Simulation summary

SevenNet-0 (machine-learned potential) run on Sc₂BiAlO₆ (space group R3) finished: elastic constant C44 = 68.60 GPa, Poisson's ratio (Hill average) = 0.286, longitudinal speed of sound in a polycrystal = 6.281 km/s, transverse speed of sound in a polycrystal = 3.438 km/s, elastic Debye temperature = 501.2 K
DFT-LDA run on rock-salt hafnium mononitride finished: elastic constant C44 = 126.0 GPa, Poisson's ratio (Hill average) = 0.260, longitudinal speed of sound in a polycrystal = 6.111 km/s, transverse speed of sound in a polycrystal = 3.482 km/s, elastic Debye temperature = 515.4 K [observed: C44 = 150 GPa (295 K, neutron scattering), Poisson's ratio = 0.25 (cubic), Debye temperature = 421 K (calorimetric)]
SevenNet-l3i5 (machine-learned potential) run on CrFeCo6Si8 (space group R3) finished: elastic constant C44 = 69.68 GPa, Poisson's ratio (Hill average) = 0.327, longitudinal speed of sound in a polycrystal = 6.734 km/s, transverse speed of sound in a polycrystal = 3.416 km/s, elastic Debye temperature = 511.4 K
PET-OMat-S (machine-learned potential) run on SrCaCu₂Sb₂ (space group P3̄m1) finished: elastic constant C44 = 28.26 GPa
PET-OMAD-S (machine-learned potential) run on BaZrAg₂Sb₄ (space group P4mm) finished: elastic constant C44 = 31.04 GPa
SevenNet-0 (machine-learned potential) run on Ni5Au3 (space group I4/mmm) finished: elastic constant C44 = 61.05 GPa
MACE-MPA-0+D3(BJ) (machine-learned potential) run on PbCd₂I₆ (space group R3m) finished: elastic constant C44 = 6.32 GPa, Poisson's ratio (Hill average) = 0.270
optB88-vdW run on SrSnO₂ (space group P4mm) (remark: doubtful: the cell is unstable against strain in DFT) finished: elastic constant C44 = 16.34 GPa, Poisson's ratio (Hill average) = 0.289, longitudinal speed of sound in a polycrystal = 3.496 km/s, transverse speed of sound in a polycrystal = 1.903 km/s, elastic Debye temperature = 241.3 K